At the SevenNet-0 (machine-learned potential) level, Pb2SiO4 (Pnma, #62) (at 2.5 GPa) shows an atomic volume of 15.2 Å3/atom. Experimentally, Pb2SiO4 (C2) at ambient pressure has a volume of 16.01 Å³/atom (diffraction).
According to GGA-PBEsol, Li2Cu2O3 (I4_1/amd, #141) has an atomic volume of 11.6 Å3/atom.
According to r2SCAN+rVV10, GaSbSe (Cm, #8) has an atomic volume of 29.4 Å3/atom.
According to r²SCAN, Cu2CdGeSe2Te2 (C2, #5) (-0.8% biaxial strain in the (010) plane) has an atomic volume of 25.6 Å3/atom.